Simulation summary

Calculations on tetragonal As<sub>2</sub>Ge<sub>2</sub>NbTi [P4mm] with GGA-PBEsol (remark: without LO-TO splitting) yield a maximum zone-center phonon frequency (no LO-TO splitting) of 301 cm⁻¹.
Calculations on orthorhombic Au<sub>2</sub>Ba<sub>2</sub>Ge<sub>4</sub>SbSn [Amm2] with HSE (remark: without LO-TO splitting) yield a maximum zone-center phonon frequency (no LO-TO splitting) of 191 cm⁻¹.
Calculations on FeSi-type ruthenium monosilicide [P2<sub>1</sub>3] (-3% [001] uniaxial strain) with HSE (remark: without LO-TO splitting) yield a maximum zone-center phonon frequency (no LO-TO splitting) of 468 cm⁻¹.
Calculations on Li4ZnAs2 [R-3m] with GGA-PBEsol (remark: without LO-TO splitting) yield a maximum zone-center phonon frequency (no LO-TO splitting) of 377 cm⁻¹.
Calculations on rhombohedral elemental sulfur [R-3] (pressure: 0.5 GPa) with rVV10 (remark: without LO-TO splitting) yield a maximum zone-center phonon frequency (no LO-TO splitting) of 430 cm⁻¹. Experiment gives S (R-3) at ambient pressure a highest zone-centre phonon of 471 cm⁻¹ (183 K, Raman).
With HISS, we obtain for Pd2AuIn [P4/mmm] (remark: without LO-TO splitting) a maximum zone-center phonon frequency (no LO-TO splitting) of 182 cm⁻¹.
With r2SCAN+rVV10, we obtain for GeAs2Te4 [R-3m] (-3.6% uniaxial strain along [1-100], other dimensions held) (remark: without LO-TO splitting) a maximum zone-center phonon frequency (no LO-TO splitting) of 208 cm⁻¹.
Calculations on rhombohedral As<sub>3</sub>B<sub>5</sub>N<sub>2</sub> [R3m] (pressure: 3 GPa) with PET-OMat-S (machine-learned potential) (remark: without LO-TO splitting) yield a maximum zone-center phonon frequency (no LO-TO splitting) of 1090 cm⁻¹.